DFT results

(010)-oriented orthorhombic Ta₄VC₅ surface (Immm, No. 71), 8.8 Å film | GGA-PBEsol | density of states within about 0.2 eV of the Fermi level 0.391 states/eV per atom
(100)-oriented orthorhombic Cu₃Sn surface (Pmmn, No. 59), 6.5 Å film | GGA-PBE | mean distance to the nearest neighbour 2.634 Å | distance between the film's outermost nuclei 4.912 Å | shortest distance between two atoms 2.543 Å
AgIn (Pm) | r²SCAN | calculated band gap 0.0 eV
orthorhombic SiC (Imm2, No. 44), under +2.25% of biaxial strain in the (110) plane | HSE | calculated widest gap near the Fermi level 2.100 eV | calculated gap between filled and empty levels 2.100 eV [experimental value: unstrained SiC (4H, P63mc): band gap = 3.26 eV (300 K)]
(100)-oriented orthorhombic PdPtGe₂ surface (Pmn2₁, No. 31), 5.5 Å film | GGA-PBE (remark: doubtful: it includes the strain energy of another functional's geometry) | surface energy 1.1 J/m²
AlGa3As4 (Cm) | DFT-LDA | volume 22 Å³ per atom
CoNiSi4 (R-3m) | DFT-LDA | formation energy -0.5 eV per atom
hexagonal NaHg₂ (P6/mmm, No. 191) | GGA-PBEsol (remark: doubtful: it includes the strain energy of another functional's geometry) | formation energy -0.3 eV per atom [experimental value: formation enthalpy = -75 kJ/mol, or -0.26 eV per atom (at room temperature)]
trigonal HfSeTe (P3m1, No. 156) | DFT-LDA | density of states within about 0.2 eV of the Fermi level 0.235 states/eV per atom | mean Fermi velocity 4.265 10⁵ m/s
monoclinic ordered Hf₀.₅Zr₀.₅Sn₀.₅Ge₀.₅O₄ (Pm, No. 6) | GGA-PBEsol | longitudinal speed of sound in a polycrystal 7.065 km/s | transverse speed of sound in a polycrystal 3.803 km/s | elastic Debye temperature 557.1 K
cubic TiNbRu₂ (Fm3̄m, No. 225) | GGA-PBEsol | density of states within about 0.2 eV of the Fermi level 1.015 states/eV per atom | mean Fermi velocity 3.124 10⁵ m/s
orthorhombic TlInPb₂I₆ (Amm2, No. 38) | PET-OMAD-S (machine-learned potential) | highest zone-centre vibration of the computed cell 101.7 cm⁻¹ | energy of mixing from TlPbI3 and InPbI3 in the Cmcm structure -0.413 meV/atom
Co, (111) film, about 10 Å thick, with Pd for the outermost Co | GGA-PBEsol | density of states at the Fermi level 1.030 states/eV per atom | spin polarisation near the Fermi level -64.28 % | largest spin moment on one atom 1.763 μB
triclinic Mg₃CdZn₂O₆ (P1, No. 1) | DFT-LDA | volume 12 Å³ per atom
(112̄0)-oriented trigonal Ga₂AlP₂As surface (P3m1, No. 156), 7.8 Å film | HSE06@PBE | ionization potential 5.8 eV
(001)-oriented monoclinic W₃Ge₂Si₄ surface (C2/m, No. 12), 13.5 Å film | GGA-PBE | calculated band gap 0.0 eV